Calculated properties

tungsten phosphide WP (#187) by r2SCAN meta-GGA => atomic volume 14.5 Å³ per atom; vs experiment: WP (Pnma): volume = 14.39 Å³/atom (diffraction)
Pt-Pd-In compound Pt2Pd2In (#71) by PBEsol+DMFT => highest long-lived on-site d-electron moment in the paramagnetic (PM) phase 0.041 Bohr magnetons, maximum instantaneous local moment of a d shell 0.716 Bohr magnetons, mass enhancement m*/m 1.045
Ni-Cu-Al compound NiCu2Al (#216) by EAM (force field) => wavenumber of the lowest-lying optical phonon at the Brillouin zone centre (negative if imaginary) 168.8 cm-1
LuSb2O4Cl (P4/mmm) by GGA-PBEsol => C13 36.15 GPa, C33 104.3 GPa, C44 30.44 GPa, polycrystalline Poisson's ratio ν (Hill average) 0.266, speed of sound (longitudinal, polycrystalline) 4.621 km/s, transverse acoustic velocity v_T in polycrystalline form 2.608 km/s